DFT results

DFT-PBE predicts that Ba2BiNbO6 (P4/mmm) has a mean atomic volume of 16.5 A^3/atom.
CHGNet 0.3.0 (machine-learned potential) predicts that LaTaO4 (R-3m) has a mean atomic volume of 12.7 A^3/atom. Experimentally, LaTaO4 (Cmc21) has a volume of 13.61 Å³/atom (diffraction).
GFN1-xTB (tight binding) predicts that ordered Ga0.4Al0.6P (Imm2) has a mean atomic volume of 21.8 A^3/atom.
DFT-PBEsol gives ordered AlAs0.5Sb0.5 (R3m) a mean atomic volume of 26.0 A^3/atom.
DFT-PBE predicts that YTi3N4 (Pm-3m) has a mean atomic volume of 10.9 A^3/atom.
DFT-PBEsol gives LiCu4PBi2 (P4/mmm) a mean atomic volume of 20.4 A^3/atom.
DFT-PBE gives Ba2ZrNbO6 (P4/mmm) (-1% uniaxial strain along [100]) a mean atomic volume of 14.5 A^3/atom.
MACE-MPA-0 (machine-learned potential) predicts that Cu3PAs (P-6m2) (at 4 GPa) has a mean atomic volume of 16.9 A^3/atom.
Stillinger-Weber (force field) gives Cd4TeSeS2 (Cm) a mean atomic volume of 27.7 A^3/atom.
PET-OMat-S (machine-learned potential) predicts that Ni2AuIn3 (Cmmm) (+2% uniaxial strain along [010]) has a mean atomic volume of 19.4 A^3/atom.
PET-OMat-S (machine-learned potential) predicts that TmSb (Fm-3m) has a mean atomic volume of 28.9 A^3/atom. In the lab, TmSb (Fm-3m) shows a volume of 29.65 Å³/atom (diffraction).
PET-MAD-S 1.6 (machine-learned potential) gives ordered AlSb0.25As0.75 (P-43m) (+1.5% isotropic strain within the (001) plane) a mean atomic volume of 24.9 A^3/atom.